| Crystal | Space group | System | Method | Mean atomic volume [Å³ per atom] | measured |
|---|---|---|---|---|---|
| GeSi₂C₂Sn | #156 | - | PBEsol | 15.4 | - |
| Pb₅STe₄ | #139 | under 3 GPa | CHGNet 0.3.0 (machine-learned potential) | 31.7 | - |
| BaSrTi2O6 | Fm-3m | - | r2SCAN | 12.4 | - |
| HfNb₅N₆ | #12 | -1.5% uniaxial deformation along [100] | SevenNet-0 (machine-learned potential) | 11.1 | - |
| Be2AsI | P3m1 | - | r²SCAN+D3(BJ) | 21.8 | - |
| GaAl2 | P-3m1 | +1.5% uniaxial strain along [0001] | r2SCAN | 16.5 | - |
| cubic barium zirconium oxide | - | ε_biax = +1% in the (111) plane | optB88-vdW | 15.4 | unstrained BaZrO3 (Pm-3m): volume = 14.73 Å³/atom (diffraction) |
| Ni₂SiGe | #26 | - | PBEsol | 12.5 | - |
| LaPd₃B | #221 | under 8 GPa | PBE | 16.3 | LaPd3B (Pm-3m) at ambient pressure: volume = 15.13 Å³/atom (diffraction) |
| vanadium(II) selenide | #63 | - | PBEsol | 16.7 | VSe (P63/mmc): volume = 16.59 Å³/atom (diffraction) |
| Sc₂InGa₂N₅ | #166 | - | PET-MAD-S 1.6 (machine-learned potential) | 10.8 | - |
| ZrFePd | #74 | - | PET-OMat-S (machine-learned potential) | 16.3 | - |
| ZnWO4 | P2/c | +2% biaxial strain in the (100) plane | PET-OMat-S+D3(BJ) (machine-learned potential) | 11.6 | unstrained ZnWO4 (P2/c): volume = 11.07 Å³/atom (293 K, diffraction) |
| In₄Al₄P₄Sb₃As | #160 | ε_biax = +0.5% in the (0001) plane | r2SCAN | 26.8 | - |
| AgLiSb₂F₁₂ | #166 | under 2.5 GPa | PET-MAD-S 1.6 (machine-learned potential) | 16.1 | - |
| IrRu₂ | #140 | - | PET-OMat-S (machine-learned potential) | 15.2 | - |